Computed values

Task: estimate the SevenNet-0 (machine-learned potential) result for Mo2Pt2Cu [I4mm].
Answer: cell volume per atom 14.8 Å3/atom

Task: estimate the DFT (LDA) result for CaCu5-type LaCo5.
Answer: electronic density of states near the Fermi level (within about 0.2 eV) 1.703 states/eV per atom, degree of spin polarisation around E_F -70.42 % and maximum spin magnetic moment on a single atom 1.380 μB
In experiments on LaCo5 (P6/mmm), the ordered moment is 1.6 μB (for Co, 293 K, time-of-flight neutron powder diffraction).

Q: What does DFT (LDA) give for V2GeO [Cmmm]?
A: The electronic density of states near the Fermi level (within about 0.2 eV) is 0.734 states/eV per atom.

Task: estimate the DFT-PBE result for orthorhombic hafnium dioxide (HfO2) [Pca2_1, no. 29] (-2.4% biaxial strain parallel to (001)).
Answer: cell volume per atom 11.0 Å3/atom
Measurements on unstrained HfO2 (P21/c) find a volume of 11.53 Å³/atom (diffraction).